crystal; symmetry; system; method; result; observed
Cs2NaAlF6; Fm-3m, cubic; temperature: 300; self-consistent phonons (a learned potential corrected by PBEsol, on DFT's structure as the potential relaxed it when warm); "lowest static phonon frequency in the superlattice at 300 K (SCPH, PBEsol-corrected potential) 37 1/cm; static frequency of the softest cell-doubling phonon at 300 K (SCPH, PBEsol-corrected potential) 48 1/cm; static frequency ω of the lowest-lying q = 0 optical phonon at T = 300 K by SCPH on a PBEsol-corrected potential 79 1/cm; SCPH anharmonicity parameter σ at 300 K with a PBEsol-corrected interatomic potential 0.28; average atomic volume at 300 K calculated within SCPH on a PBEsol-corrected potential 16.26 Å³/atom; phonon free energy Fph (300 K, SCPH, PBEsol-corrected machine-learning force field) -2.5 meV per atom"; Cs2NaAlF6 (R-3m): volume 16.42 Å³/atom (diffraction)
KAu3S2; R-3m, rhombohedral; temperature: 300; self-consistent phonons (a learned potential corrected by PBEsol, on DFT's structure as the potential relaxed it when warm); "lowest static phonon frequency in the superlattice at 300 K (SCPH, PBEsol-corrected potential) 8 1/cm; static frequency of the softest cell-doubling phonon at 300 K (SCPH, PBEsol-corrected potential) 8 1/cm; static frequency ω of the lowest-lying q = 0 optical phonon at T = 300 K by SCPH on a PBEsol-corrected potential 11 1/cm; lowest static ω_opt(Γ) if that mode is polar (SCPH, 300 K, PBEsol-corrected potential) 11 1/cm; degree of anharmonicity at 300 K with zero-point vibrations included, from SCPH using a PBEsol-corrected machine-learning potential 0.27; phonon free energy Fph (300 K, SCPH, PBEsol-corrected machine-learning force field) -58.2 meV per atom"; -